Computed values

At the DFT-PBEsol level, InPd (P-6m2) shows a density of 10.29 g/cm³, a mean distance to the nearest neighbour of 2.757 Å, a lattice constant a of 3.156 Å, a lattice constant c of 4.139 Å and a mean distance from the In site to its 12 nearest neighbours of 2.957 Å.
At the DFT-PBEsol level, fcc Ir (Fm-3m) shows a density of 22.72 g/cm³, a mean distance to the nearest neighbour of 2.708 Å, a lattice constant a of 3.830 Å and a mean distance from the Ir site to its 12 nearest neighbours of 2.708 Å. Experiment gives it a density of 22.55 g/cm³ (299 K, X-ray) and a = 3.839 Å (fcc, synthetic).
At the DFT-PBEsol level, LiLu (Pm-3m) shows a density of 6.580 g/cm³, a mean distance to the nearest neighbour of 3.101 Å, a lattice constant a of 3.581 Å and a mean distance from the Li site to its 8 nearest neighbours of 3.101 Å.
At the DFT-PBEsol level, CdPb2S3 (P-3m1) shows a density of 7.310 g/cm³, a mean distance to the nearest neighbour of 2.835 Å, a lattice constant a of 4.059 Å, a lattice constant c of 9.916 Å and a mean distance from the Cd site to its 6 nearest neighbours of 2.745 Å.
According to DFT-r2SCAN, HfWTiC (P-6m2) has a density of 11.60 g/cm³, a mean distance to the nearest neighbour of 2.377 Å, a lattice constant a of 3.075 Å, a lattice constant c of 14.76 Å and a mean distance from the Ti site to its 12 nearest neighbours of 3.032 Å.
At the DFT-PBEsol level, rock-salt SnTe (Fm-3m) shows a density of 6.573 g/cm³, a mean distance to the nearest neighbour of 3.145 Å, a lattice constant a of 6.290 Å and a mean distance from the Sn site to its 6 nearest neighbours of 3.145 Å. Experiment gives it a density of 6.44 g/cm³ (rock salt, 300 K) and a = 6.32 Å (rock salt).
According to DFT-PBEsol, AlCuRh2 (Pmm2) has a density of 9.400 g/cm³, a mean distance to the nearest neighbour of 2.569 Å, a lattice constant a of 2.747 Å, a lattice constant b of 4.074 Å, a lattice constant c of 4.678 Å and a mean distance from the Rh site to its 12 nearest neighbours of 2.649 Å.
At the DFT-PBEsol level, Na2Te (Fm-3m) shows a density of 3.020 g/cm³, a mean distance to the nearest neighbour of 3.141 Å, a lattice constant a of 7.254 Å and a mean distance from the Te site to its 8 nearest neighbours of 3.141 Å. In experiments on it, the density is 2.9 g/cm³ and a = 7.32 Å (CaF2 type).
At the DFT-PBEsol level, ordered RbBr0.75Cl0.25 (Pm-3m) shows a density of 3.288 g/cm³, a mean distance to the nearest neighbour of 3.390 Å, a lattice constant a of 6.780 Å, a mean distance from Cl to its 6 nearest neighbours of 3.390 Å and a mean distance from Br to its 6 nearest neighbours of 3.390 Å.
At the DFT-PBEsol level, FI3Na4 (Pm-3m) shows a density of 3.456 g/cm³, a mean distance to the nearest neighbour of 3.091 Å, a lattice constant a of 6.182 Å, a mean distance from I to its 6 nearest neighbours of 3.091 Å and a mean distance from F to its 6 nearest neighbours of 3.091 Å.
According to DFT-PBEsol, Pt6ZnSn (Fm-3m) has a density of 18.35 g/cm³, a mean distance to the nearest neighbour of 2.788 Å, a lattice constant a of 7.886 Å, a mean distance from Sn to its 12 nearest neighbours of 2.788 Å and a mean distance from Zn to its 12 nearest neighbours of 2.788 Å.
According to DFT-PBEsol, CrB-type calcium monosilicide has a density of 2.459 g/cm³, a mean distance to the nearest neighbour of 2.739 Å, a lattice constant a of 4.471 Å, a lattice constant b of 10.65 Å, a lattice constant c of 3.864 Å and a mean distance from the Ca site to its 15 nearest neighbours of 3.436 Å. Measurements on it find a density of 2.39 g/cm³ (orthorhombic, 298 K) and a = 4.59, b = 10.795, c = 3.91 Å (diffraction, on the paper's own axes).